* SrSnV2O8 (P-3m1): HSE06 calculated Eg^dir 4.986 eV
* Al2NP (Pmc21), ε_biax = -1% in the (010) plane: ωB97X calculated Eg^dir 6.413 eV
* Sr2Zn3O5 (Immm): mBEEF calculated Eg^dir 1.829 eV
* MgCd2O3 (magnesium cadmium oxide) (P-3m1): HSE06 calculated Eg^dir 2.068 eV
* LiAu2SbS4 (I-4): r2SCAN calculated Eg^dir 0.211 eV
* NaCa2InCl6 (sodium calcium indium chloride) (R3): r2SCAN calculated Eg^dir 3.953 eV
* ScCuSSe (P3m1): HSE03 calculated Eg^dir 2.145 eV
* copper scandium oxide (Pna21), constrained to the CuGaO2 lattice: B1WC calculated Eg^dir 2.710 eV [experimental value: unstrained CuScO2 (3-layer polytype, R-3m): optical gap 3.88 eV (powder, UV-vis absorption spectra)]